First-principles data

compound, space group, system, functional, remark, result, experiment
LuY2N3, Immm, -, MACE-MPA-0 (machine-learned potential), -, volume 14.4 Å3/atom, -
In2Al2AsSb3, Pmm2, +1.6% biaxial strain in the (100) plane, DFT (PBEsol), -, strain energy Es 4.731 meV/atom; avg. in-plane stress (+ = tension) 1.552 GPa, -
Cu₄Mn₄Nd₃, Cmcm, -, DFT (PBE), -, lattice parameter a 11.19 angstrom; b lattice parameter 7.441 angstrom; unit-cell edge length c 10.11 angstrom, -
TiSSe, -, free-standing 2D crystal, DFT (PBEsol), -, hole eff. mass (directional harmonic avg.) 0.351 m_0, -
AuCu3-type Sn₃Y, Pm-3m, "ε_[111] = -1.2%, uniaxial", optB88-vdW, -, mean Fermi speed 6.654 10⁵ m/s; strain energy Es 0.567 meV/atom; longitudinal stress in uniaxial tension (+) or compression (−) -0.629 GPa, -
Pd₃Co₃Fe₂, P4mm, -, DFT (PBE), -, density of states within about 0.2 eV of the Fermi energy 0.769 states/eV per atom; spin polarization near EF -56.24 %; maximum spin magnetic moment on a single atom 2.983 μB, -
GeSi2, P-3m1, -, GFN1-xTB (tight binding), -, electron effective mass m* 0.31 m_0, -
ordered Zr₀.₅Ti₀.₅Ge, Amm2, "under biaxial strain of +2% in the (001) plane, other dimensions fixed", DFT-LDA, -, average nearest-neighbour interatomic distance 2.672 angstrom; shortest Zr–neighbor distance in the first coordination shell 2.781 angstrom; longest Zr–neighbour distance in the first coordination sphere 3.213 angstrom, -
NiPtGeSi, P4mm, +4.5% biaxial strain parallel to (010), PET-OMat-S (machine-learned potential), -, volume 14.4 Å3/atom, -
VO₂, Pmc2₁, "under biaxial strain of +4.5% in the (001) plane, other dimensions fixed", DFT-LDA, not the ground state, net magnetization 0.01 μB per atom, -
ScNbP2Cl2, Pm, -, HSE06 hybrid DFT, -, calculated band gap 0.00 eV, -
Al₅Cu₂Ni₃, P4/mmm, -, DFT-LDA, "doubtful: the k-mesh, or the interpolation on it, may be too coarse", density of states within about 0.2 eV of the Fermi energy 0.272 states/eV per atom, -
NbSSe, -, free-standing 2D crystal, DFT-LDA, -, lowest optical-branch frequency at the BZ center (negative for an imaginary mode) 160.1 cm-1, -
Hf2N2IBr, -, sheet, DFT (PBE), -, average nearest-neighbour interatomic distance 2.434 angstrom; thickness excluding van der Waals radii 6.767 angstrom; lattice parameter a 3.679 angstrom; avg. NN distance at the I site (6 neighbors) 3.228 angstrom, -
Ta₂O₅, I4/mmm, -, HSEsol, -, calculated band gap 3.05 eV, "Ta2O5 (Amm2): band gap 4.0 eV (powder, diffuse reflectance)"
Sn₂CuAuPd₄, Amm2, -, PET-OMat-S (machine-learned potential), -, lowest optical-branch frequency at the BZ center (negative for an imaginary mode) 45.68 cm-1, -
MoWS2Te2, P-6m2, +1.5% biaxial strain in the (0001) plane, PBE+D3(BJ), -, lowest optical-branch frequency at the BZ center (negative for an imaginary mode) 29.69 cm-1, -
Pb6Zn2S3Se5, Pm, on the lattice of Pb6Cd2S3Se5, HSE06@PBE, -, calculated band gap 0.89 eV, -
Ni₄Pt, R-3m, "under biaxial strain of +2% in the (0001) plane, other dimensions fixed", PET-OMat-S (machine-learned potential), -, strain energy Es 14.57 meV/atom; avg. in-plane stress (+ = tension) 9.187 GPa, -
ordered W₀.₂₅Mo₀.₇₅Te₂, Imm2, -3.6% biaxial strain parallel to (001), rev-vdW-DF2, -, volume 23.9 Å3/atom, -
Zn3PSb, Pmm2, -, DFT (PBEsol), -, calculated band gap 0.00 eV, -
SnZnBr₆, -, "free-standing 2D crystal, both in-plane lattice constants changed by +4%", DFT (PBEsol), -, ionization energy 7.24 eV, -
ZnHg₂MgO₄, Pmmm, at 3 GPa, DFT (PBEsol), -, calculated band gap 0.00 eV, -
SnVHf₂S₈, -, free-standing 2D crystal, DFT (PBEsol), -, density of states within about 0.2 eV of the Fermi energy 0.330 states/eV per atom; spin polarization near EF 94.69 %; maximum spin magnetic moment on a single atom 0.957 μB, -
PbGe₃, P-4m2, -, PET-OMat-S (machine-learned potential), -, VRH shear modulus G 23.48 GPa; aggregate Young's modulus Y (VRH) 60.25 GPa; single-crystal elastic constant C11 79.36 GPa; single-crystal elastic constant C12 25.27 GPa; single-crystal elastic constant C13 34.94 GPa; single-crystal elastic constant C33 67.77 GPa, -
VLiNaO₂, Cm, "ε_[010] = +1.5%, uniaxial", DFT (PBE), -, volume 12.6 Å3/atom, -
C40 CrSi₂, -, -, PW91, -, formation energy per atom -0.28 eV atom⁻¹, formation enthalpy -23.1 kcal/mol (298 K)
PbCaF₄, P4/nmm, -, optB88-vdW, -, electron effective mass m* 0.63 m_0, -
B2 TiZn, Pm-3m, -, DFT-LDA, -, volume 14.3 Å3/atom, -
ordered Ge₀.₈₇₅Si₀.₁₂₅, P3m1, -, DFT (PBE), -, formation energy per atom 0.02 eV atom⁻¹, -
ZrAl₂BaO₆, P4/mmm, -, HSE06@PBE, -, calculated band gap 3.60 eV, -
ordered Ge₀.₈₁₂₅Si₀.₁₈₇₅, Cm, "ε_[010] = -1.5%, uniaxial", DFT (PBEsol), doubtful: the gap is so narrow that the bands may be crossed or inverted, calculated minimum direct band gap 0.067 eV, -